Formula; Space group; System; Functional; Remark; Calculated Eg [eV]; measured
CS₂; P4₂/mnm; at 2 GPa; mBJ; -; 2.80; -
Ni2In-type SrH₂; -; -; AM05; -; 0.99; -
In₂Al₄As₅Bi; P3m1; -; DFT-r2SCAN; -; 0.23; -
ordered CuGa₂S₃I₀.₅Br₀.₅; P1; -; DFT-HSE06; -; 2.22; -
Mo3S4; R-3; +4.5% shear strain between [11-20] and [0001]; GAM; -; 0.00; unstrained Mo3S4 (Mo6PbS8 type, R-3): band gap 0 eV (a metal, no gap)
AgNiO₂ (silver nickel oxide); C2/c; -; PBEsol+DMFT; -; 0.00; -
ordered Ba₀.₈Ca₀.₂Te; R3̄m; -; DFT-PBEsol; -; 1.35; -
Ag₂GeS₂Te; Imm2; +1.5% [001]/[100] shear strain; DFT-HSE06; -; 1.05; -
HfCoGe (hafnium cobalt germanide); Pnma; +0.5% axial strain in the [010] direction; BEEF-vdW; -; 0.00; -
MnAlGe; Pmmn; spins up-up-down-down; DFT-HSE06; -; 0.00; MnAlGe (P4/nmm): band gap 0 eV (metallic, no gap)
MgIn₂SeSTe₂; P1; ordered P1 structure with 67% unlike-atom pairs; PBE0+SOC; -; 2.48; -
Sn5SSe3Te; I4mm; -2% uniaxial strain along [001]; HSE03; doubtful: the gap is so narrow that the bands may be crossed or inverted; 0.05; -
MnCr2GeS6; R3; R3 order with 25% unlike pairs; DFT-PBEsol; -; 0.00; -
NaHSe; P4/nmm; -; HSE06+D3(BJ); -; 3.34; -
CdTlN₃O₆; R3; -; mTASK; -; 3.47; -
InS (indium sulfide); Pnnm; +4.5% [010]/[001] shear strain; GLLB-SC; -; 2.45; unstrained InS (orthorhombic, Pnnm): band gap 2.07 eV (4.2 K)
HfPt₂S₆ (hafnium platinum sulfide); C2/m; -; DFT-HSE06; -; 1.78; -
LiNbTe2; P63/mmc; -; DFT-HSE06; -; 0.86; -
Ta-Ti-Nb-Pd compound TaTiNb₅Pd; Immm; -; vdW-DF2; -; 0.00; -
ErTiSi; P4/nmm; +2.4% biaxial strain in the (110) plane; WC; -; 0.00; -
NaPuCO₅; P6₃/mmc; biaxial ε∥ = +1.2%, (112̄0) plane; DFT-r2SCAN; -; 2.01; -
Ag₂CdSiS₂Se₂; C2; +1.6% uniaxial deformation along [010], cell otherwise fixed; r2SCAN+D3(BJ); -; 1.02; -
ZnIn₂Se₄ (zinc indium selenide); R3m; biaxial ε∥ = +1%, (0001) plane; rev-vdW-DF2; -; 0.00; unstrained ZnIn2Se4 (phase not stated): band gap 1.82 eV (single crystal, photoelectric measurements)
K2SnAs2; Ibam; +1.6% uniaxial strain along [010], other dimensions held; DFT-HSE06; -; 1.60; -